DFT results

We ran revPBE0+SOC on PbGe3Si2N8 (R3m) and found that its theoretical E_gap is 3.72 eV. We ran r2SCAN on Nb2CuAl (I4/mmm) and found that its theoretical E_gap is 0.00 eV. When Al4Se3S3 (Cm) (-1% uniaxial strain along [001]) is calculated with GW (G0W0 from r2SCAN), the theoretical E_gap is 2.64 eV. When CaClI (C2/m) (+3% uniaxial strain along [001]) is calculated with HSE06+D3, the theoretical E_gap is 5.35 eV. We ran GW (G0W0 from r2SCAN) on Mg5STe4 (R3m) and found that its theoretical E_gap is 3.40 eV. We ran MN12-SX on AgBi3S6 (P-1) (+1.6% uniaxial strain along [010]) and found that its theoretical E_gap is 0.00 eV. When Al3As2Sb (I-4m2) (-4.5% biaxial strain in the (001) plane, other dimensions held) is calculated with HSE06, the theoretical E_gap is 1.41 eV. We ran HSE06 on Y3N2 (P-3m1) and found that its theoretical E_gap is 0.00 eV. When Ta4SiC2As (P-6m2) is calculated with r2SCAN+SOC, the theoretical E_gap is 0.00 eV. When In3AlP4 (R3m) is calculated with HSE06, the theoretical E_gap is 1.83 eV. Experimentally, In3AlP4 (alloy, P63mc) has a band gap of 2.05 eV (nanostructure, 300 K, cathodoluminescence). When LaYPt2 (Amm2) (+1.6% biaxial strain in the (001) plane) is calculated with HISS, the theoretical E_gap is 0.00 eV. We ran PBEsol on Sr2Hf3S8 (C2/m) (at 6 GPa) and found that its theoretical E_gap is 1.26 eV.